Simulation summary

crystal & space group & case & functional & remark & result & measured \\
\hline
CaGeBr$_4$ & C2/m, No. 12 & - & r2SCAN & - & hole mass (harmonic mean over directions) 1.034 m_e & - \\
LuWN3 & R3c & - & DD-r2SCANH & - & calculated band gap 2.43 eV & - \\
Nb$_4$Cr & I4/m, No. 87 & - & PBEsol & - & density 8.646 g/cm³; mean distance to the nearest neighbour 2.703 Å; lattice constant a 7.160 Å; lattice constant c 3.174 Å; mean distance from the Nb site to its 14 nearest neighbours 2.954 Å & - \\
CaSiN$_2$ & I-42d, No. 122 & - & PBEsol & - & bulk modulus 143 GPa & - \\
InPt$_2$Te$_3$ & P-3m1, No. 164 & - & PET-MAD-S 1.6 (machine-learned potential) & - & shear modulus (Hill average) 20.42 GPa; Young's modulus (Hill average) 51.12 GPa; elastic constant C11 89.32 GPa; elastic constant C12 33.58 GPa; elastic constant C13 23.51 GPa; elastic constant C33 28.14 GPa & - \\
Sr$_2$AsCl & R-3m, No. 166 & - & vdW-DF2 & - & mean electron effective mass 0.23 m_e & - \\
Ca$_4$OS$_3$ & Pmn2$_1$, No. 31 & strained +2.4% in shear between [100] and [010] & BLYP & - & calculated smallest direct gap 3.034 eV & - \\
WRu$_5$ & P-62m, No. 189 & - & PBEsol & without LO-TO splitting & highest zone-center phonon frequency 244 cm-1 & - \\
In$_2$PbBr$_6$ & R3, No. 146 & - & r2SCAN+D3(BJ) & - & lowest optical phonon at the zone centre (negative if imaginary) 25.13 cm⁻¹ & - \\
scheelite-type PbWO$_4$ & - & - & ωB97X & - & calculated smallest direct gap 9.457 eV & optical gap = 3.8 eV (Urbach fit of room-temperature absorption edge) \\
BaMgO2 & P4/mmm & - & rigid-ion Morse (force field) & doubtful: the cell and its end members may not have kept one structure & energy of mixing from MgO and BaO in the Fm-3m structure 568.8 meV/atom & - \\
In7N2P5 & R3m & - & optB88-vdW & doubtful: it includes the strain energy of another functional's geometry & formation energy -0.04 eV/atom & - \\
As2Al2N3P & Pmm2 & - & r2SCAN & - & calculated band gap 0.00 eV & - \\
CaSr3S4 & Cmmm & - & PET-OMat-S+D3(BJ) (machine-learned potential) & - & formation energy -2.31 eV/atom & - \\
Pt$_6$MgAl & Fm-3m, No. 225 & - & HSE06 & - & density of states within about 0.2 eV of the Fermi level 0.577 states/eV per atom & - \\
PtS2Cl2 & C2/m & +0.8% uniaxial strain along [010] & r2SCAN+D3(BJ) & - & volume 20.8 Å³/atom & - \\